Calculated properties

At the MACE-MPA-0 (machine-learned potential) level, lacunar spinel GaMo₄Se₈ (+1.2% biaxial strain in the (110) plane) shows a volume of 21.3 Å³/atom. In the lab, unstrained GaMo4Se8 (F-43m) shows a volume of 20.26 Å³/atom (diffraction).
At the PBEsol level, cubic rubidium bromide [Pm3̄m] (+6.75% shear strain between [001] and [110]) shows a lowest optical phonon at the zone centre (negative if imaginary) of 58.92 cm⁻¹, a mean electronic relative permittivity of 2.997 and a long-wavelength refractive index (mean over directions) of 1.731. In the lab, unstrained RbBr (Fm-3m) shows an electronic permittivity of 2.411 (at 589 nm, at sodium D line, not extrapolated to infinite wavelength) and a refractive index of 1.553 (single crystal, at 589 nm, 298 K).
According to WC, tetragonal SnNiIn₂ [P4/mmm] has a density of states within about 0.2 eV of the Fermi level of 0.498 states/eV per atom and a mean Fermi velocity of 7.310 10⁵ m/s.
According to PBEsol, tetragonal Co₄Ru₅V [P4/mmm] has a density of 10.74 g/cm³, a mean distance to the nearest neighbour of 2.497 Å, a lattice constant a of 2.990 Å, a lattice constant c of 13.70 Å and a mean distance from the Ru site to its first shell of neighbours of 2.613 Å.
At the PBEsol level, orthorhombic Sn₂CuAg₅ [Pmm2] (-3% biaxial strain in the (100) plane) shows a volume of 17.1 Å³/atom.
At the PBE+D3 level, cubic zinc telluride [F4̄3m] (+2.25% biaxial strain in the (001) plane, other dimensions held) shows an energy relative to the unstrained cell of 9.138 meV/atom and a mean in-plane stress, positive in tension of 2.111 GPa.
At the PBE+D3 level, orthorhombic Ca₂OF₂ [Cmmm] (at 1.5 GPa) shows a volume of 14.4 Å³/atom.
At the GW (G0W0 from PBEsol) level, trigonal ordered Ge₀.₅Si₀.₅C [P3m1] shows a calculated band gap of 3.07 eV.
At the PBEsol level, 3R-copper indium oxide (+0.5% biaxial strain in the (10-10) plane) shows a mean electron mass of 0.48 m_e.
According to LDA, orthorhombic GeS [Pnma] has a volume of 18.9 Å³/atom. In the lab, it shows a volume of 20.48 Å³/atom (diffraction).
According to r²SCAN, orthorhombic ReMo₂WS₈ [Pmm2] (-1.2% uniaxial strain along [010]) has a density of states within about 0.4 eV of the Fermi level of 0.228 states/eV per atom.
According to LDA, orthorhombic CuPt₃ [Pmmm] has a calculated band gap of 0.00 eV.
According to PET-OMAD-S (machine-learned potential), rhombohedral ordered Ga₀.₅Al₀.₅P [R3m] has a bulk modulus of 74 GPa.
According to LDA, cubic TiBaLiH₆ [F4̄3m] has a net moment of 0.11 μB/atom.
According to PBE, TaVO5 [P21/m] has a mean electron mass of 2.49 m_e.
According to rVV10, orthorhombic tin monoxide [Cmce] has a volume of 18.8 Å³/atom. Measurements on SnO (P4/nmm) find a volume of 18.13 Å³/atom (296 K, diffraction).
According to PBEsol, cubic MoBaO₃ has an energy of formation of -2.50 eV/atom. Experiment gives it a formation enthalpy of -289 kcal/mol (298 K).
At the PW91 level, TiMoN2 [P-3m1] shows a mean Fermi velocity of 3.611 10⁵ m/s.
According to PET-OMAD-S (machine-learned potential), trigonal ZnHg₂S₂Se [P3m1] has an elastic constant C44 of 17.34 GPa, a Poisson's ratio (Hill average) of 0.358, a longitudinal speed of sound in a polycrystal of 3.447 km/s, a transverse speed of sound in a polycrystal of 1.620 km/s and an elastic Debye temperature of 187.6 K.
At the r²SCAN level, rhombohedral GaIn₂BiO₆ [R3] shows a calculated band gap of 2.61 eV.
At the PET-OMat-S (machine-learned potential) level, cubic Ru₂FeSrO₆ [Fm3̄m] (remark: without LO-TO splitting) shows a top optical phonon of 714 cm-1.
At the PBEsol level, trigonal Co₂CuO₃ [P3m1] (at 16 GPa) (remark: doubtful) shows a net moment of 0.86 μB/atom.
According to PBEsol, hexagonal Mg₇Li [P6̄m2] (+0.5% biaxial strain in the (0001) plane) has a density of states within about 0.2 eV of the Fermi level of 0.388 states/eV per atom, an energy relative to the unstrained cell of 0.240 meV/atom and a mean in-plane stress, positive in tension of 0.399 GPa.
At the PBEsol level, In3AlGaAs5 [Cm] (+0.5% uniaxial strain along [010]) (remark: doubtful: the gap is so narrow that the bands may be crossed or inverted) shows a calculated band gap of 0.11 eV.
At the PBE level, body-centered cubic molybdenum (-0.75% biaxial strain in the (001) plane) shows a density of 10.22 g/cm³, a mean distance to the nearest neighbour of 2.726 Å, a shortest distance from Mo to its first shell of neighbours of 2.726 Å, a longest distance from Mo to its first shell of neighbours of 2.726 Å and a strain normal to the (001) plane of 0.479 %. Experiment gives unstrained Mo (Im-3m) a density of 10.1 g/cm³ (298 K, rounded value).
According to PBE, orthorhombic ordered Hf₀.₅Ti₀.₅O₂ [Pmn2₁] (at 2 GPa) has a hole mass (harmonic mean over directions) of 2.087 m_e.
At the rev-vdW-DF2 level, hexagonal zinc silicon nitride [P6̄m2] (at 2 GPa) shows a density of states within about 0.2 eV of the Fermi level of 0.381 states/eV per atom and a mean Fermi velocity of 3.485 10⁵ m/s.
At the PBEsol level, Li2SnF6 [P-31m] shows a lowest optical phonon at the zone centre (negative if imaginary) of 166.3 cm⁻¹, a mean electronic relative permittivity of 2.277, a long-wavelength refractive index (mean over directions) of 1.509 and a birefringence (extraordinary less ordinary index) of 0.003.
At the PBEsol level, trigonal ordered Hg₀.₂₅Zn₀.₇₅S [P3m1] shows a bulk modulus of 72 GPa.
At the MACE-MPA-0 (machine-learned potential) level, fcc copper shows a highest zone-centre vibration of the computed cell of 232.2 cm⁻¹.
At the LDA level, hexagonal CdAu [P6₃/mmc] shows a volume of 20.7 Å³/atom. As measured, CdAu (Pm-3m) has a volume of 18.30 Å³/atom (diffraction).
According to PBEsol, monoclinic VCuAsO₆ [Cc] has a mean distance from the Cu site to its 6 nearest neighbours of 2.045 Å.